Calculated properties

r²SCAN+rVV10 run on AlSe in P6_3/mmc finished: calculated band gap = 1.43 eV
r²SCAN+rVV10 run on OsPdSb6 (20-1) surface in C2/m finished: surface energy per unit area = 1.17 J/m²
r²SCAN+rVV10 run on AsBaBiZn (114) surface in I4/mmm finished: surface energy per unit area = 0.69 J/m²
derived from HSE06, and from the study of doping limits (r²SCAN, against HSE06's band edges) run on corundum-type In2S3 finished: Fermi energy range ΔEF between the two doping limits = 1.80 eV
HSE06 run on double perovskite NiO6Sr2W in I4/m finished: calculated band gap = 4.31 eV [experiment: band gap = 3.17 eV (powder, diffuse reflectance)]
r2SCAN run on Al2FeZr6 in P-62m finished: formation energy = -0.27 eV atom⁻¹
r2SCAN run on Ge2NiPd in P2_1/m finished: r²SCAN adsorption energy of F = -0.743 eV
r2SCAN run on Ni6TiW in P4/mmm finished: mass density = 10.51 g/cm3, decomposition energy ΔEd (compound minus competing phases) = 23 meV/atom, cohesive energy (E_coh) = 5.32 eV atom⁻¹, N(EF) = 0.48 per eV per atom
the study of a defect (r²SCAN, along one configuration coordinate) run on ordered Cd0.5Zn0.5SiP2 in I-4, Ag replacing Zn (Ag_Zn) finished: full width at half height of the defect luminescence band at room temperature = 0.17 eV
HSE06 run on columbite-type MgO6V2 in Pbcn finished: calculated direct band gap = 3.61 eV
B3LYP run on ordered Ag2AlBSe0.125S3.875 in P1 finished: magnetization M = 0.00 Bohr magnetons per atom
r2SCAN run on TiTa2Nb2 in I4/mmm finished: mass density = 11.04 g/cm3, decomposition energy ΔEd (compound minus competing phases) = 51 meV/atom, cohesive energy (E_coh) = 6.65 eV atom⁻¹, N(EF) = 1.37 per eV per atom
r2SCAN run on AgBO4Zn2 in Pmn2_1 finished: r2SCAN high-frequency relative permittivity = 4.25
HSE06 run on Ba9Nb10O30 in P-1 finished: maximum magnetic moment on an individual atom = 0.28 μ_B, magnetization = 0.05 T
r2SCAN run on CRu2Si2Y2 in C2/m, interstitial He atom (He_i) finished: M_tot(host cell + one He atom) − M_tot(host cell) = 0.00 μ_B
r²SCAN+rVV10 run on oP10-B4Cr finished: shear modulus G = 282 GPa, E-modulus = 637 GPa
r2SCAN run on BiLa3O6 in R-3 finished: ε_STH − ε_VBM = 1.95 eV, hole self-trapping energy = 0.88 eV
r²SCAN+rVV10 run on ordered AgInTe1.5Se0.5 in C2 finished: shear modulus G = 13 GPa, E-modulus = 37 GPa
r2SCAN run on Ge5Te6 in C2/m, (110) surface finished: surface energy per unit area = 0.17 J/m²
HSE06 run on PbPr2I2 in R-3m (remark: 4f levels left out) finished: calculated band gap = 0.31 eV
r2SCAN run on Ca2CdP2 in Cmc2_1 finished: bulk modulus K = 53 GPa
r2SCAN run on Ta7V6 in R-3m finished: shear modulus G = 51 GPa, E-modulus = 142 GPa
r²SCAN+rVV10 run on LaTe4Tl in P4/nbm finished: formation energy = -0.90 eV atom⁻¹
HSE06 run on AsMgPSn in I2_12_12_1 finished: calculated direct band gap = 1.68 eV, calculated band gap with SOC = 1.62 eV, mass density = 3.94 g/cm3, decomposition energy ΔEd (compound minus competing phases) = 4 meV/atom
r²SCAN+rVV10 run on double perovskite Sr2AlTaO6 in Fm-3m finished: shear modulus G = 123 GPa, E-modulus = 304 GPa
r2SCAN run on Cd4ZnS5 in R3m, (11-20) surface finished: surface energy per unit area = 0.43 J/m²
r2SCAN run on BMn6Si2 in P-62m finished: bulk modulus K = 136 GPa
r2SCAN run on La12Ag3CuGe4S28 in P3, (10-12) surface (remark: may be polar) finished: surface energy per unit area = 0.74 J/m²
r2SCAN run on AcLiN in P4/nmm finished: formation energy = -0.64 eV atom⁻¹
r2SCAN run on rhombohedral BaO3Ti finished: depth of the electron polaron state below the conduction band minimum = 0.91 eV, electron self-trapping energy = 0.27 eV, Ti-centered electron polaron level depth = 0.91 eV
r2SCAN run on CO40Si7Zn16 in Cm finished: cell volume per atom = 13.3 Å³ per atom
r2SCAN run on CoScSi in Pnma finished: mass density = 5.04 g/cm3, decomposition energy ΔEd (compound minus competing phases) = -58 meV/atom, cohesive energy (E_coh) = 5.25 eV atom⁻¹, N(EF) = 0.32 per eV per atom